RhPdO2 (R-3m), -2% uniaxial strain along [11-20] | HSE06 hybrid DFT | calculated VBM–CBM gap: 0.00 eV; vs expt.: unstrained RhPdO2 (R-3m): band gap 0 eV (metallic, no gap)
NaAuS2 (P4/mbm) | vdW-DF | calculated VBM–CBM gap: 0.78 eV
CsVS2 (C2/c), -3% uniaxial strain along [010] | PBEsol+DMFT | calculated VBM–CBM gap: 0.00 eV
Sr2ZnO3 (Immm) | HSE06 hybrid DFT | calculated VBM–CBM gap: 2.41 eV
ZnTi5 (P-6m2), cell parameters taken from MgTi5 | DFT-LDA | calculated VBM–CBM gap: 0.00 eV
CdZn4SeTe4 (R3m), +2.4% biaxial strain in the (10-10) plane | r2SCAN+D4 | calculated VBM–CBM gap: 0.62 eV
Sr2La2O2S3 (C2/m) | HISS | calculated VBM–CBM gap: 3.64 eV
zinc-blende CdS (F-43m), +2.4% uniaxial strain along [111] | r2SCAN meta-GGA | calculated VBM–CBM gap: 1.47 eV; vs expt.: unstrained CdS (sphalerite, F-43m): band gap 2.4 eV
ZnHfN2 (I-42d) | DD-r2SCANH | calculated VBM–CBM gap: 3.60 eV
AlB2 (P6/mmm) | mBEEF | calculated VBM–CBM gap: 0.00 eV
ordered ZnSe0.25Te0.75 (R3m) | HSE06 hybrid DFT | calculated VBM–CBM gap: 1.57 eV
TlYS2 (R3m), cell parameters taken from CsYS2 | HSE06 hybrid DFT | calculated VBM–CBM gap: 2.28 eV
LaGeN2F (Cmcm), -0.8% axial strain in the [100] direction | GW (G0W0 from r2SCAN) | calculated VBM–CBM gap: 2.87 eV
LaLuCu2O2Se2 (P4mm), -1% biaxial strain in the (100) plane | HSE06 hybrid DFT | calculated VBM–CBM gap: 2.12 eV
HfNb2VC4 (P4/mmm) | TM | calculated VBM–CBM gap: 0.00 eV
Ga5AlP6 (P3m1) | optB88-vdW | calculated VBM–CBM gap: 1.42 eV
SnPb3S8 (P422) | r2SCAN meta-GGA | calculated VBM–CBM gap: 0.00 eV
In2Al2NP3 (C2) | DD-RSH-CAM | calculated VBM–CBM gap: 1.34 eV
CoPd3 (Pm-3m) | r2SCAN+rVV10 | calculated VBM–CBM gap: 0.00 eV
Sr2SiO4 (P21/m), at 4 gigapascals | DD-PBE0+SOC | calculated VBM–CBM gap: 8.15 eV
Rb2BaSn2Te4 (C2/m), cell parameters taken from Cs2BaSn2Te4 | HSE06 hybrid DFT | calculated VBM–CBM gap: 1.07 eV
KLa2NbO6 (C2/m), -2% (001) biaxial strain | HSE06 hybrid DFT | calculated VBM–CBM gap: 5.26 eV
Pb2HgSSe2 (P3m1), cell parameters taken from Cd2HgSSe2 | HSE06 hybrid DFT (remark: doubtful: a control may not isolate what it is meant to, or may not be quite as described) | calculated VBM–CBM gap: 0.70 eV
YPb2 (Cmcm), +0.75% (100) biaxial strain | HSE06 hybrid DFT | calculated VBM–CBM gap: 0.00 eV